{"formula": "CdFe2O4", "sg": "Imma, no. 74", "xc": "MS1", "magnetization M [μ_B/atom]": 0.00}
{"formula": "Ru3Ge", "sg": "Fm-3m", "xc": "PBEsol+SOC", "magnetization M [μ_B/atom]": 0.38}
{"formula": "B35 FeGe", "case": "uniaxial strain ∥ [0001]: -3%", "xc": "GGA-PBEsol", "magnetization M [μ_B/atom]": 0.59, "experimental value": "unstrained FeGe (B20, P213): saturation moment per atom = 0.5 μB (bulk, field-saturated helimagnet)"}
{"formula": "Ba2IrScO6", "sg": "I4/mmm", "xc": "TM", "magnetization M [μ_B/atom]": 0.20}
{"formula": "RuRhNiCo", "sg": "Cmm2, no. 35", "xc": "GGA-PBEsol", "magnetization M [μ_B/atom]": 0.60}
{"formula": "Na6CrFeSi2C2O14", "sg": "Pm, no. 6", "case": "+2.25% [010]/[100] shear strain", "xc": "MGGAC", "remark": "not the ground state", "magnetization M [μ_B/atom]": 0.31}
{"formula": "CaMnCl6", "sg": "R-3", "xc": "SCAN+rVV10", "magnetization M [μ_B/atom]": 0.38}
{"formula": "MnFe8Ni3", "sg": "Pmmm, no. 47", "xc": "WC", "magnetization M [μ_B/atom]": 2.05}
{"formula": "VPt7", "sg": "Fm-3m, no. 225", "case": "under 4 GPa", "xc": "r²SCAN", "remark": "doubtful", "magnetization M [μ_B/atom]": 0.22}
{"formula": "Mn3FePt4", "sg": "P4/mmm, no. 123", "xc": "HISS", "remark": "not the ground state", "magnetization M [μ_B/atom]": 2.29}
{"formula": "MnS2", "sg": "R-3m, no. 166", "xc": "r2SCAN+rVV10", "magnetization M [μ_B/atom]": 1.00}
{"formula": "Ti3VRu2Si4", "sg": "Amm2", "xc": "vdW-DF", "magnetization M [μ_B/atom]": 0.09}
{"formula": "Mn2Co3NiAu2N", "sg": "Fmm2, no. 42", "case": "under biaxial strain of -2.25% in the (001) plane", "xc": "DFT-LDA", "magnetization M [μ_B/atom]": 1.08}
{"formula": "MnGaGe", "sg": "P4/nmm, no. 129", "case": "FM spin arrangement", "xc": "r²SCAN", "magnetization M [μ_B/atom]": 1.05, "experimental value": "MnGaGe (P4/nmm): saturation moment per atom = 0.5533 μB (4.2 K, saturation magnetization)"}
{"formula": "IrNi4", "sg": "Immm, no. 71", "xc": "TASK", "magnetization M [μ_B/atom]": 0.75}
{"formula": "V4O9", "sg": "Pnma, no. 62", "xc": "HSE", "remark": "doubtful: the cell isn't fully relaxed", "magnetization M [μ_B/atom]": 0.15}